Mn-Ni compound Mn5Ni (P-62m, no. 189) by PBEsol -> volume 10.3 Å^3/atom
Nb2CoIr (Pmn21) by PBEsol -> volume 14.9 Å^3/atom
CeCrS3 (Pnma) by PBEsol -> volume 18.0 Å^3/atom
L12 scandium trialuminide by MACE-MPA-0 (machine-learned potential) -> volume 17.3 Å^3/atom
Pd10Au2In3Bi (Pmmm) by PBEsol -> volume 16.2 Å^3/atom
BaMg3La2 (P4/mmm) by PBEsol -> volume 32.6 Å^3/atom
MgZnHg4Se6 (magnesium zinc mercury selenide) (Cm, no. 8) by PBEsol -> volume 27.3 Å^3/atom
cubic palladium diselenide by PBEsol -> volume 19.4 Å^3/atom [experiment: PdSe2 (Pbca): volume 21.20 Å³/atom (diffraction)]
Zr-Ti-Al compound Zr2Ti3Al3 (F222, no. 22) by r2SCAN -> volume 17.9 Å^3/atom
Ti2NbP (titanium niobium phosphide) (Cmcm, no. 63) by N12 -> volume 14.9 Å^3/atom
HfZr5C3O2 (Cm, no. 8) by r2SCAN -> volume 13.7 Å^3/atom
Ag2Cu7 (R-3) by EAM (force field) -> volume 13.2 Å^3/atom